{"compound": "Pd3In", "space_group": "Fm-3m", "method": "DFT-LDA", "density of states within about 0.2 eV of the Fermi level [states/eV per atom]": 0.384, "mean Fermi velocity [10⁵ m/s]": 6.925}
{"compound": "HgSnBi2", "space_group": "Fm-3m", "method": "DFT (PBEsol)", "density of states within about 0.2 eV of the Fermi level [states/eV per atom]": 0.643, "mean Fermi velocity [10⁵ m/s]": 8.363}
{"compound": "PdAuSn", "space_group": "F-43m", "system": "at the lattice parameters of AgAuSn", "method": "DFT (PBEsol)", "density of states within about 0.2 eV of the Fermi level [states/eV per atom]": 0.507, "mean Fermi velocity [10⁵ m/s]": 8.631}
{"compound": "Zr4MoCo", "space_group": "I422", "method": "DFT (PBEsol)", "density of states within about 0.2 eV of the Fermi level [states/eV per atom]": 1.232}
{"compound": "Pt3Ag7", "space_group": "C2/m", "system": "+1.5% biaxial strain in the (001) plane, other dimensions held", "method": "hybrid DFT (HSE06)", "density of states within about 0.2 eV of the Fermi level [states/eV per atom]": 0.244}
{"compound": "Ca2Au5Al2", "space_group": "P4/mmm", "system": "+0.5% biaxial strain parallel to (100)", "method": "BLYP", "remark": "doubtful", "density of states within about 0.2 eV of the Fermi level [states/eV per atom]": 0.486}
{"compound": "CrFeRhGe", "space_group": "F-43m", "method": "mBEEF", "density of states within about 0.2 eV of the Fermi level [states/eV per atom]": 0.672, "mean Fermi velocity [10⁵ m/s]": 1.928, "spin polarisation near the Fermi level [%]": 84.87, "largest spin moment on one atom [μB]": 2.418}
{"compound": "Co5Si", "space_group": "P-3m1", "method": "mBEEF", "density of states within about 0.2 eV of the Fermi level [states/eV per atom]": 0.748, "spin polarisation near the Fermi level [%]": -55.98, "largest spin moment on one atom [μB]": 1.981}
{"compound": "CrPt6Sn", "space_group": "P4/mmm", "system": "at the lattice parameters of CrRh6Sn", "method": "DFT-LDA", "density of states within about 0.2 eV of the Fermi level [states/eV per atom]": 0.934, "spin polarisation near the Fermi level [%]": 60.86, "largest spin moment on one atom [μB]": 2.260}
{"compound": "MnTiVS4", "space_group": "Cm", "method": "DFT (r2SCAN)", "density of states within about 0.2 eV of the Fermi level [states/eV per atom]": 0.350, "spin polarisation near the Fermi level [%]": 28.75, "largest spin moment on one atom [μB]": 1.844}
{"compound": "MnPd2Li", "space_group": "Fm-3m", "method": "MS-B86bl", "density of states within about 0.2 eV of the Fermi level [states/eV per atom]": 0.240, "mean Fermi velocity [10⁵ m/s]": 8.438, "spin polarisation near the Fermi level [%]": -2.48, "largest spin moment on one atom [μB]": 4.087}
{"compound": "Lu2GeO2", "space_group": "I4/mmm", "method": "BEEF-vdW", "density of states within about 0.2 eV of the Fermi level [states/eV per atom]": 0.359}
{"compound": "chromium(II) sulfide (CrS)", "space_group": "P63/mmc", "system": "at the lattice parameters of CrSe", "lab value": "unstrained CrS (C2/c): ordered moment 3.4 μB (for Cr, 77 K)", "method": "vdW-DF-cx", "density of states within about 0.2 eV of the Fermi level [states/eV per atom]": 0.474, "spin polarisation near the Fermi level [%]": 77.10, "largest spin moment on one atom [μB]": 3.977}
{"compound": "ThCu2Sb2", "space_group": "P-3m1", "system": "+2.25% biaxial strain parallel to (0001)", "method": "DFT (r2SCAN)", "density of states within about 0.2 eV of the Fermi level [states/eV per atom]": 0.072, "energy relative to the unstrained cell [meV/atom]": 12.65, "mean in-plane stress, positive in tension [GPa]": 3.777}
{"compound": "In3GaBAs5", "space_group": "R3m", "method": "DFT (PBEsol)", "density of states within about 0.2 eV of the Fermi level [states/eV per atom]": 0.056}
{"compound": "Mn2NiPd", "space_group": "P4/nmm", "method": "DFT (PBEsol)", "remark": "not the ground state", "density of states within about 0.2 eV of the Fermi level [states/eV per atom]": 0.846, "spin polarisation near the Fermi level [%]": 25.04, "largest spin moment on one atom [μB]": 3.564, "magnetocrystalline anisotropy per volume (positive for an easy axis) [MJ/m³]": 0.202, "orbital moment of the most magnetic element [μB]": 0.006, "shear modulus (Hill average) [GPa]": 75.54}
{"compound": "Co3Ni3Ge2Si2", "space_group": "Cm", "method": "DFT (r2SCAN)", "density of states within about 0.2 eV of the Fermi level [states/eV per atom]": 0.734}
{"compound": "Ta6IrRh", "space_group": "Pm-3", "system": "at the lattice parameters of Mo6IrRh", "method": "HISS+SOC", "density of states within about 0.2 eV of the Fermi level [states/eV per atom]": 0.271}
{"compound": "alpha-NbPd3", "system": "P = 4 GPa", "method": "AM05", "density of states within about 0.2 eV of the Fermi level [states/eV per atom]": 0.454, "mean Fermi velocity [10⁵ m/s]": 4.666}
{"compound": "Pt4Ni2Pd3", "space_group": "Immm", "method": "DFT (r2SCAN)", "density of states within about 0.2 eV of the Fermi level [states/eV per atom]": 1.059, "spin polarisation near the Fermi level [%]": -40.20, "largest spin moment on one atom [μB]": 1.121}
{"compound": "Pd3SeS5", "space_group": "R3", "system": "+1% biaxial strain parallel to (0001)", "method": "r²SCAN+D3(BJ)", "density of states within about 0.2 eV of the Fermi level [states/eV per atom]": 0.302, "energy relative to the unstrained cell [meV/atom]": 2.060, "mean in-plane stress, positive in tension [GPa]": 1.775}
{"compound": "CuNb", "space_group": "Pm-3m", "method": "DFT (r2SCAN)", "density of states within about 0.2 eV of the Fermi level [states/eV per atom]": 0.577, "mean Fermi velocity [10⁵ m/s]": 4.037}
{"compound": "Sn3Ni2", "space_group": "P-3m1", "method": "mBEEF", "density of states within about 0.2 eV of the Fermi level [states/eV per atom]": 0.515}
{"compound": "La3AuN3", "space_group": "P4/mmm", "method": "rSCAN", "density of states within about 0.2 eV of the Fermi level [states/eV per atom]": 0.255}
{"compound": "Ga4NAs3", "space_group": "Cm", "system": "[010]–[100] shear strain: +0.75%", "method": "DFT (PBEsol)", "density of states within about 0.2 eV of the Fermi level [states/eV per atom]": 0.061, "energy relative to the unstrained cell [meV/atom]": 0.129, "shear stress [GPa]": 0.283}
{"compound": "Ti2Nb3Ru5", "space_group": "P4/mmm", "system": "[001]–[110] shear strain: +3%", "method": "TM", "density of states within about 0.2 eV of the Fermi level [states/eV per atom]": 0.909}
{"compound": "uranium trisilicide (USi3)", "space_group": "Pm-3m", "method": "OFR2", "density of states within about 0.2 eV of the Fermi level [states/eV per atom]": 0.741, "mean Fermi velocity [10⁵ m/s]": 4.352}
{"compound": "barium iron molybdate (Ba2FeMoO6)", "space_group": "P4/mmm", "lab value": "Ba2FeMoO6 (Fm-3m): ordered moment 4.1 μB (for Fe, 10 K, neutron powder diffraction)", "method": "PBEsol+SOC", "density of states within about 0.2 eV of the Fermi level [states/eV per atom]": 0.323, "largest spin moment on one atom [μB]": 3.545, "largest orbital moment on one atom, in size [μB]": 0.064}
{"compound": "Ce2GaAl4Si", "space_group": "Amm2", "method": "DFT (r2SCAN)", "density of states within about 0.2 eV of the Fermi level [states/eV per atom]": 1.237, "shear modulus (Hill average) [GPa]": 51.37, "Young's modulus (Hill average) [GPa]": 126.2, "Poisson's ratio (Hill average)": 0.228, "longitudinal speed of sound in a polycrystal [km/s]": 5.354, "transverse speed of sound in a polycrystal [km/s]": 3.179}
{"compound": "Fe4Co3Pd", "space_group": "I4/mmm", "method": "DFT (PBEsol)", "density of states within about 0.2 eV of the Fermi level [states/eV per atom]": 0.776, "spin polarisation near the Fermi level [%]": -63.46, "largest spin moment on one atom [μB]": 2.730}
{"compound": "FeSn4", "space_group": "P4/mcc", "method": "DFT (r2SCAN)", "remark": "doubtful", "density of states within about 0.2 eV of the Fermi level [states/eV per atom]": 0.422}
{"compound": "ScBN2", "space_group": "C2/m", "method": "DFT (PBEsol)", "density of states within about 0.2 eV of the Fermi level [states/eV per atom]": 0.122}